First-principles data

We ran OFR2 on CaMgZnAl (space group F4̄3m) (at 1.5 GPa) and found that its N(E) within ~0.2 eV of E_F is 0.288 states/eV per atom and its average electron speed at the Fermi level is 9.508 10⁵ m/s.
When CoGeSTe (space group Cm) is calculated with DFT (r2SCAN), the N(E) within ~0.2 eV of E_F is 0.518 states/eV per atom.
We ran DFT-PBEsol on TiVSn2O8 (space group Immm) and found that its bulk modulus B is 216 GPa.
We ran AM05 on Rb₂Pd₃Se₄ (space group Fmmm) and found that its enthalpy of formation is -0.71 eV per atom.
We ran hybrid DFT (HSE06) on cubic ScF₃ and found that its calculated energy gap is 8.78 eV.
We ran hybrid DFT (HSE06) on Y₂CuZnSb₂O₂ (space group P4̄m2) and found that its bulk modulus B is 75 GPa.
When C₂H₂O₄ (space group P2₁/c) (at 4 GPa) is calculated with rVV10 (remark: without LO-TO splitting), the highest Γ-point phonon frequency is 2694 1/cm.
We ran PBEsol+DMFT on Sc₂MnNi₂Sn (space group P3̄m1) (on the lattice of Sc2MnRu2Sn) and found that its largest persistent d-electron local moment in the paramagnet is 3.452 μ_B and its maximum instantaneous local moment of a d shell is 3.604 μ_B.
When PbPtS₃Te (space group P3m1) is calculated with r²SCAN-L, the N(E) within ~0.2 eV of E_F is 0.380 states/eV per atom.
We ran DFT-PBEsol on Ag₃AsSe₄ (space group P4̄3m) (-0.8% biaxial strain in the (111) plane) (remark: doubtful) and found that its N(E) within ~0.2 eV of E_F is 0.472 states/eV per atom.
When CsRbNa₂Ti₂O₆ (space group Amm2) is calculated with MACE-MPA-0 (machine-learned potential), the V/N is 16.1 Å3/atom.
When wurtzite CdTe (space group P63mc) (at 8 GPa) is calculated with HSEsol, the V/N is 29.8 Å3/atom. Experimentally, CdTe (F-43m) at ambient pressure has a volume of 34.01 Å³/atom (diffraction).
When CsBiSTe (space group R3m) is calculated with hybrid DFT (HSE06), the lowest Γ-point phonon frequency excluding acoustic modes (imaginary reported as negative) is 35.19 1/cm.
When Cs₂AuBr (space group Cmcm) (on the lattice of Cs2AuCl) is calculated with DFT-PBEsol, the calculated minimum vertical band gap is 0.470 eV.
When B3N2P (space group I-4m2) (-0.75% biaxial strain in the (110) plane) is calculated with DFT (r2SCAN) (remark: without LO-TO splitting), the highest Γ-point phonon frequency is 1062 1/cm.
When CsRbLi4As2 (space group Pmm2) is calculated with rSCAN, the V/N is 26.3 Å3/atom.
When NiC₂N₂Se₂ (space group C2/m) is calculated with mBJ, the magnetization M is 0.29 Bohr magnetons per atom.
When NaTlSe₂ (space group P6̄m2) is calculated with MACE-MPA-0 (machine-learned potential), the bulk modulus B is 22 GPa.
When Ru3Co2Al5 (space group P2/m) is calculated with MACE-MPA-0 (machine-learned potential) (remark: without LO-TO splitting), the highest Γ-point phonon frequency is 370 1/cm.
When WSi₅C₆ (space group P3m1) is calculated with PET-OMat-S (machine-learned potential), the V/N is 10.9 Å3/atom.
We ran DFT-PBEsol on Ti₂RhPtGe₂ (space group P6̄m2) and found that its enthalpy of formation is -0.78 eV per atom.
When ZnCuSi (space group F4̄3m) is calculated with hybrid DFT (HSE06), the calculated energy gap is 0.00 eV.
We ran DFT-PBEsol on Rb₂CN₂ (space group C2/m) (remark: without LO-TO splitting) and found that its highest Γ-point phonon frequency is 2010 1/cm.
When CuAgSn (space group P4/nmm) is calculated with BEEF-vdW, the enthalpy of formation is 0.13 eV per atom.
We ran DFT (r2SCAN) on rutile TiO2 (space group P42/mnm) (+3.6% shear strain between [110] and [001]) (remark: without LO-TO splitting) and found that its highest Γ-point phonon frequency is 812 1/cm. In the lab, unstrained TiO2 (rutile, P42/mnm) shows a highest zone-centre phonon of 826 cm⁻¹ (B2g, highest Raman-active mode).
When monoclinic Cu₂SiS₃ (+3.6% uniaxial strain along [001], other dimensions held) is calculated with DFT (r2SCAN) (remark: doubtful), the low-frequency dielectric constant is 10.5.
When CoAlGe (space group P4/nmm) is calculated with OFR2, the V/N is 13.9 Å3/atom.
We ran GAM on BaMgTl₂Cl₆ (space group R3̄) and found that its V/N is 32.2 Å3/atom.
When CsInBr₂ (space group R3̄m) (+2.25% biaxial strain in the (0001) plane, other dimensions held) is calculated with DFT (r2SCAN), the strain energy is 4.190 meV/atom and the average in-plane stress (σ_xx + σ_yy)/2 (tensile > 0) is 0.670 GPa.
We ran vdW-DF3-opt1 on CsMg4PAs2 (space group P4/mmm) (+1% biaxial strain in the (100) plane) and found that its V/N is 26.0 Å3/atom.
We ran hybrid DFT (HSE06) on Pd2CuIn (space group I4/mmm) and found that its enthalpy of formation is -0.59 eV per atom.
When Nb₄B₂SnS (space group P6̄m2) is calculated with TM, the V/N is 15.1 Å3/atom.